Task: estimate the GFN1-xTB (tight binding) result for Bi4SSeTe4 [C2/m] (at 8 GPa).
Answer: atomic volume 25.4 Å³/atom

Q: What does PBEsol give for NbW2RuO8 [Cmmm, No. 65]?
A: The atomic volume is 11.0 Å³/atom.

Q: What does r2SCAN give for pyrite-type PdS2 [Pa-3, No. 205]?
A: The atomic volume is 17.3 Å³/atom.
In experiments on PdS2 (Pbca), the volume is 18.99 Å³/atom (diffraction).

Task: estimate the LDA result for cubic perovskite SrNbO3 [Pm-3m].
Answer: atomic volume 13.0 Å³/atom
Experiment gives SrNbO3 (Pnma) a volume of 13.07 Å³/atom (diffraction).

Q: What does r2SCAN give for In [R-3m, No. 166]?
A: The atomic volume is 26.9 Å³/atom.
As measured, In (I4/mmm) has a volume of 26.02 Å³/atom (diffraction).

Q: What does PET-MAD-S 1.6 (machine-learned potential) give for Hf3NbTi2C6 [C2/m]?
A: The atomic volume is 11.5 Å³/atom.

Task: estimate the PBE result for GaInN2 [P-4m2, No. 115].
Answer: atomic volume 13.8 Å³/atom

Q: What does GFN1-xTB (tight binding) give for Sn6S [P-31c, No. 163]?
A: The atomic volume is 20.0 Å³/atom.